Calculated properties

* GeSi2 (space group P3m1), neutral Ge vacancy (next to 4 Si), 36-atom cell, Ge-rich: PBEsol (remark: doubtful: it includes the strain energy of another functional's geometry) energy of formation 1.74 eV
* Ga2In2As3P (space group #42), neutral As-on-P antisite (As_P), 32-atom supercell at -1% (010) epitaxial strain ({100} in tetragonal indexing), pure-element chemical potentials: PET-OMat-S (machine-learned potential) energy of formation 0.16 eV
* PtSeS (space group #14): PBE (remark: doubtful: it includes the strain energy of another functional's geometry) formation energy -0.27 eV per atom
* MoWO6 (space group #99), neutral O vacancy defect (v_O) (next to 1 Mo), 32-atom simulation cell, -1.6% equibiaxial strain parallel to (001): PBEsol (remark: doubtful) net magnetic moment of the simulation cell (spin only) 0.494 μ_B, highest spin moment of any atom 0.167 μ_B
* CsCl-type NiBe, (110) surface plane, 9.1 Å thick: WC (remark: doubtful: it includes the strain energy of another functional's geometry) E_surf 2.57 J/m2
* SnC2Si9 (space group #8): PBEsol average volume per atom 16.4 Å3/atom
* WTaSSe3 (space group #156), neutral Se-on-S antisite (Se_S), 24-atom host supercell, chemical potentials taken from the elemental phases: r2SCAN+D3(BJ) energy of formation 0.39 eV
* GaIn2Sb3 (space group #156), (11-20) surface plane, 9.0 Å thick: r2SCAN VBM depth below vacuum 4.77 eV
* Al2Ga4P3As3 (space group #156), neutral P-on-As antisite (P_As) (site 3 of 3), 36-atom host supercell, chemical potentials taken from the elemental phases: SCAN (remark: doubtful: it includes the strain energy of another functional's geometry) energy of formation -0.18 eV
* NbTiSi4 (space group #38), neutral Nb-on-Si antisite (Nb_Si) (site 4 of 4), 30-atom host supercell, chemical potentials taken from the elemental phases: PBEsol energy of formation 1.50 eV
* TiHfN (space group #65), neutral Ti vacancy defect (v_Ti), 24-atom simulation cell: PBEsol mean outward NN displacement Δr around the defect 0.029 angstrom, maximum host-atom displacement Δr_max 0.130 angstrom
* MgI2, neutral Mg vacancy defect (v_Mg) in a sheet, 36-atom simulation cell: HSE06 calculated largest eigenvalue gap in the neighborhood of the Fermi level 4.191 eV, net magnetic moment of the simulation cell (spin only) 2 μ_B, highest spin moment of any atom 0.145 μ_B
* TaHfC2 (space group #123): PET-OMat-S (machine-learned potential) modulus of rigidity (Hill average) 193.1 GPa, polycrystalline Young's modulus (Hill) 468.2 GPa, second-order elastic constant C11 515.8 GPa, second-order elastic constant C12 181.9 GPa, second-order elastic constant C13 111.8 GPa, second-order elastic constant C33 598.1 GPa [experiment: TaHfC2 (alloy, Fm-3m): Young's modulus = 523.8 GPa]
* AlGa4PAs4 (space group #44): PBEsol (remark: without LO-TO splitting) highest optical phonon frequency at Γ 412 cm^-1
* Nb2CO (space group R-3m), neutral N interstitial, 28-atom cell: r2SCAN D(E) averaged from about 0.4 eV below to about 0.4 eV above EF 0.294 states/eV per atom
* NiCoFe2 (space group #47), (110) surface plane, 6.2 Å thick: EAM (force field) E_surf 1.59 J/m2